First-principles data

Within DFT (r2SCAN), cubic magnesium chromium sulfide (Mg3CrS4) (No. 221) is found to have a formation energy of -1.47 eV/atom.
β-MnSe was studied in DFT (r2SCAN), where its density equals 4.46 g/cm³, its energy above competing phases equals -204 meV/atom and its cohesive energy equals 3.82 eV/atom. Experimentally, MnSe (Fm-3m) has a density of 5.45 g/cm³. Experimentally, MnSe (α, Fm-3m) has a cohesive energy of 697.9 kJ/mol (0 K, mass spectrometry).
Within DFT (r2SCAN), rhombohedral Sc-Zr-Al compound ScZrAl2 (No. 160) is found to have a magnetic moment of 0.06 μB/atom.
Within DFT (r2SCAN), CaBePH (P3m1) is found to have a magnetic moment of 0.00 μB/atom.
Within DFT (r2SCAN), tetragonal potassium lead chloride (KPbCl5) (No. 107) is found to have a formation energy of -1.14 eV/atom.
HfMoP (P-62m) was studied in DFT (r2SCAN), where its formation energy equals -1.03 eV/atom.
Within DFT (r2SCAN), Li5BO4 (Pmmn) is found to have a density of 2.29 g/cm³, an energy above competing phases of 50 meV/atom and a cohesive energy of 4.78 eV/atom.
monoclinic P2S8Sr3 (No. 8) was studied in r2SCAN+rVV10, where its density equals 3.15 g/cm³ and its cohesive energy equals 4.29 eV/atom.
Within an optimally tuned hybrid with spin-orbit coupling, rhombohedral ClLuO (No. 166) is found to have a calculated band gap of 7.93 eV.
orthorhombic thallium tin sulfide (Tl2SnS3) (No. 62) was studied in DFT (r2SCAN), where its volume equals 28.7 Å³/atom. As measured, Tl2SnS3 (C2/m) has a volume of 27.15 Å³/atom (diffraction).
Within hybrid DFT (HSE06), cubic perovskite AgF3Ni is found to have a calculated least direct gap of 3.68 eV.
rhombohedral BaF6Ge (No. 166) was studied in DFT-PBE, where its density equals 2.43 g/cm³, its energy above competing phases equals 175 meV/atom and its cohesive energy equals 4.47 eV/atom.
rhombohedral lutetium gold sulfide (LuAuS2) (No. 166) was studied in DFT (r2SCAN), where its density equals 7.22 g/cm³, its energy above competing phases equals 37 meV/atom and its cohesive energy equals 4.87 eV/atom.
tetragonal AlClF4In2 (No. 123) was studied in r2SCAN+rVV10, where its volume equals 16.8 Å³/atom.
tetragonal barium manganese nickel phosphide (Ba3Mn2Ni4P6) (No. 139) (transition: Néel) was studied in PBE force theorem, where its Curie-Weiss temperature by the force theorem equals -2801 K.
Within hybrid DFT (HSE06), Ra4SrUO8 (P-1) is found to have a calculated band gap of 3.52 eV.